Computed values

formula & symmetry & system & functional & remark & result & expt. \\
\hline
CoRh(1 0 0) surface & I4$_1$/amd & 3.6 Å thick film & HSE06 hybrid DFT & - & theoretical energy band gap 0.0 eV & - \\
lanthanum platinum borocarbide(1 0 0) surface & I4/mmm & 9.6 Å thick film & DFT (PBEsol) & - & γ$_{surf}$ 1.9 J/m^2 & - \\
ZnMg$_4$Sr$_5$ & P4/mmm & - & DFT (PBEsol) & - & electronic density of states near the Fermi level (within about 0.2 eV) 0.817 states/eV per atom; VRH shear modulus G 13.94 GPa; E$_{Hill}$ 34.42 GPa; elastic stiffness c11 33.96 GPa; elastic stiffness c12 14.38 GPa; elastic stiffness c13 16.85 GPa & - \\
corundum-type indium sulphide(11-20) surface & - & 9.9 Å thick film & DFT (PBEsol) & - & electron affinity χ 5.6 eV & - \\
LaBa$_3$O$_4$ & C2/m & - & DFT (PBEsol) & - & softest optical mode frequency at q = 0 (negative if unstable) 76.61 cm⁻¹ & - \\
Bi$_2$CdMgCs$_2$ & P-4m2 & neutral Cs vacancy defect (Vac$_{\mathrm{Cs}}$), relative to the pure elements, supercell of 24 atoms & PET-OMAD-S (machine-learned potential) & - & ΔE$_f$ 1.4 eV & - \\
Ga$_5$InPAs$_5$ & P1 & - & DFT (PBEsol) & - & formation energy per atom -0.3 eV atom⁻¹ & - \\
Sn$_3$AuBa(1 0 0) surface & I4mm & 7.5 Å thick film & HSE12+SOC & doubtful: it includes the strain energy of another functional's geometry & γ$_{surf}$ 0.5 J/m^2 & - \\
Sn$_3$V$_2$Te$_{10}$ & C2/m & - & PBEsol+DMFT & - & largest long-lived d-shell local moment in the paramagnetic state 1.105 Bohr magnetons; largest instantaneous d-shell magnetic moment 2.176 Bohr magnetons; mass enhancement factor 1.553 & - \\
MoNb(1 0 0) surface & P4/nmm & 9.0 Å thick film & vdW-DF3-opt2 & doubtful & electronic density of states near the Fermi level (within about 0.2 eV) 0.949 states/eV per atom & - \\
BaMgSi & Pnma & neutral Mg vacancy, 24-atom cell, from the pure elements & r2SCAN-L & doubtful: it includes the strain energy of another functional's geometry & ΔE$_f$ 1.5 eV & - \\
In$_3$AuNi$_2$Y$_3$(10-10) surface & P-62m & 19.5 Å thick film & HISS & doubtful & electronic density of states near the Fermi level (within about 0.2 eV) 0.427 states/eV per atom & - \\
Ag$_2$Au$_5$Pd$_2$ & - & (001) slab, around 8 Å in thickness, indices relative to the ordered structure's axes & DFT (PBEsol) & doubtful & electronic density of states near the Fermi level (within about 0.2 eV) 0.260 states/eV per atom & - \\
Pb2SnSTeSe & Cm & - & DFT (PBEsol) & doubtful: the gap is so narrow that the bands may be crossed or inverted & theoretical energy band gap 0.1 eV & - \\
Au$_3$Ca$_2$Sr & P4/mmm & - & r2SCAN meta-GGA & - & atomic volume 25 Å³/atom & - \\
Co2Pd & P-62m & (10-10) surface, 3.9 Å film & HSE06 hybrid DFT & doubtful: the cells may be in different spin or electronic states, so their differences needn't come from the stated change & magnetization M 1.5 μB/atom & - \\
distrontium stannate & Pbam & neutral Sr vacancy defect (Vac$_{\mathrm{Sr}}$), supercell of 28 atoms & HISS & - & theoretical widest DOS gap near the Fermi level E$_F$ 2.655 eV; theoretical energy gap between occupied and unoccupied states 1.379 eV; net magnetic moment of the simulation cell (spin only) 2 Bohr magnetons; maximum local spin moment 0.660 Bohr magnetons & undoped Sr2SnO4 (Cmce): optical gap 4.6 eV (roughly, at an unstated temperature, by optical absorption) \\
Na$_6$CoSe$_4$ & P6$_3$mc & neutral selenium vacancy (VSe) (7-fold site), 44 atoms/cell & CAM-B3LYP & - & theoretical energy gap between occupied and unoccupied states 2.085 eV; maximum local spin moment 2.556 Bohr magnetons & - \\
rock salt gallium monotelluride(0 0 1) surface & - & 17.4 Å thick film & r2SCAN-L & - & electronic density of states near the Fermi level (within about 0.2 eV) 0.390 states/eV per atom & - \\
Fe$_3$GaBa$_8$Se$_4$ & Cm & - & DFT (PBEsol) & - & electronic density of states near the Fermi level (within about 0.4 eV) 0.811 states/eV per atom; spin polarization near the Fermi level -44.39 %; maximum local spin moment 2.265 Bohr magnetons; energy of mixing ΔE$_{mix}$ (reference states: Ba$_2$GaSe and Ba$_2$FeSe, both in space group Cmcm) -3.763 meV atom⁻¹ & - \\
Ti3W3Al2C4 & P3m1 & Mo substituting for Ti (site 3 of 3), 11.1% Mo & r2SCAN meta-GGA & - & cell length a 3.016 Å; lattice parameter c 18.80 Å; ⟨d$_{NN}$⟩ (dopant site, 6-fold coordination) 2.180 Å; relative variation of the volume per atom -0.146 % & - \\
Al$_2$CrHf$_3$C$_2$ & P3m1 & - & HISS & - & maximum local spin moment 2.591 Bohr magnetons & - \\
Bi$_4$Au$_3$AgCs$_8$ & C2/m & - & DFT (PBEsol) & - & hole eff. mass (directional harmonic avg.) 1.242 m_0; energy of mixing ΔE$_{mix}$ (reference states: Cs$_2$AuBi and Cs$_2$AgBi, both in space group Cmcm) 0.644 meV atom⁻¹ & - \\
Al$_7$PSb$_6$ & I-4m2 & Al-site Zn (Zn$_{\mathrm{Al}}$) (site 1 of 4), 1-in-14 replacement & B3PW91 & doubtful & net magnetic moment of the simulation cell (spin only) 0.000 Bohr magnetons; maximum local spin moment 0.000 Bohr magnetons & - \\
Ti$_2$ZrC$_3$ & I4/mmm & C-site N (N$_{\mathrm{C}}$) (next to 2 Ti and 4 Zr), 1-in-15 replacement & r2SCAN meta-GGA & - & cell length a 3.166 Å; lattice parameter c 13.37 Å; ⟨d$_{NN}$⟩ (dopant site, 6-fold coordination) 2.255 Å; relative variation of the volume per atom -0.462 % & - \\
Nb$_2$Cu$_3$O$_8$ & P-1 & O-site F (F$_{\mathrm{O}}$) (site 4 of 4), 1-in-16 replacement & r2SCAN+rVV10 & not the ground state & net magnetic moment of the simulation cell (spin only) 5 Bohr magnetons; maximum local spin moment 0.669 Bohr magnetons & - \\
ZnMg$_3$Ca$_2$(10-10) surface & P6$_3$/mmc & 10.6 Å thick film & DFT-LDA & - & electronic density of states near the Fermi level (within about 0.2 eV) 0.789 states/eV per atom & - \\
TaZrSi(1 0 0) surface & P4/nmm & 5.7 Å thick film & HISS & - & electronic density of states near the Fermi level (within about 0.2 eV) 0.732 states/eV per atom & - \\
Sn$_2$ZrS$_2$Se$_4$ & C2/m & - & HSE06+D3 & - & theoretical min. direct gap 1.417 eV & - \\
Al6Ge5 & R-3c & Sb substituting for Ge (6-fold site), 1 in 30 & r2SCAN meta-GGA & doubtful & substitutional energy 0.7 eV & - \\
alpha-cristobalite BeF2 & P41212 & O substituting for F, 1 in 16 & r2SCAN meta-GGA & - & net magnetic moment of the simulation cell (spin only) 1 Bohr magnetons; maximum local spin moment 0.740 Bohr magnetons & - \\
Mg3BN3 & P4/mmm & Zn substituting for B, 1 in 8 & r2SCAN meta-GGA & - & cell length a 3.080 Å; lattice parameter c 7.958 Å; ⟨d$_{NN}$⟩ (dopant site, 2-fold coordination) 1.773 Å; relative variation of the volume per atom 1.160 % & - \\